DFT results

Sr2ZrSnO6 (space group Fm-3m, no. 225) by PBE0@PBE -> calculated minimum direct energy gap 6.635 eV
GeSe2 (space group P-3m1) by PBE+D3(BJ) -> density ρ 5.736 g/cc, mean NN distance 2.574 angstrom, cell parameter a 3.601 angstrom, unit-cell edge length c 5.943 angstrom, mean Ge-site bond distance (CN = 6) 2.574 angstrom; vs measured: GeSe2 (amorphous): density = 4.22 g/cm³
Hf9V4As (space group P6_3/mmc, no. 194) by PBE -> enthalpy of formation -0.15 eV atom⁻¹
Sr2TiRuO6 (space group P4/mmm, no. 123), at 10 gigapascals by r²SCAN -> largest single-site spin moment (m_max) 1.414 μ_B
TiPtS2Se2 (space group C2/m, no. 12), at the lattice parameters of SnPtS2Se2 by vdW-DF-C09 -> calculated bandgap 0.00 eV
LuYO3 (space group P3m1, no. 156) by PBE (remark: without LO-TO splitting) -> ω_max(Γ) 503 cm⁻¹
In (space group I-43d, no. 220), -3% equibiaxial strain in (001), other strain components zero by r²SCAN -> calculated bandgap 0.00 eV; vs measured: unstrained In (I4/mmm): band gap = 0 eV (a metal, no gap)
NbMoCN (space group P3m1, no. 156), +1% strain applied along the [1-100] axis by PBEsol -> cell parameter a 2.924 angstrom, unit-cell edge length c 5.738 angstrom, density ρ 8.456 g/cc, mean NN distance 2.191 angstrom, minimum distance from Nb to its nearest neighbors 2.216 angstrom, longest Nb bond length in the first coordination shell 2.249 angstrom
wolframite-type ScTaO4 (space group P2/c, no. 13) by PBEsol -> enthalpy of formation -3.28 eV atom⁻¹
ordered W0.5Mo0.5 (space group P4/mmm, no. 123) by MACE-MPA-0 (machine-learned potential) -> mean atomic volume 15.8 A^3/atom
Ba2TiNbO6 (space group P4/mmm, no. 123), +2% strain applied along the [100] axis by PBE -> mean atomic volume 13.8 A^3/atom
Cu2FBr (space group Pmmn, no. 59) by PBE (remark: doubtful) -> electronic DOS in a window of about ±0.2 eV centered on the Fermi energy 0.115 states/eV per atom
Si2Bi2O (space group I4/mmm, no. 139), at 2 gigapascals by PBE+D3(BJ) -> electronic DOS in a window of about ±0.2 eV centered on the Fermi energy 0.363 states/eV per atom
TaTiAl2 (space group I4/mmm, no. 139) by PBE (remark: without LO-TO splitting) -> ω_max(Γ) 314 cm⁻¹
antiperovskite Co3SnC (space group Pm-3m, no. 221) by PBEsol -> magnetic moment per atom 0.28 Bohr magnetons per atom
YPbPI2 (space group P-6m2, no. 187) by PBE0 -> calculated bandgap 1.74 eV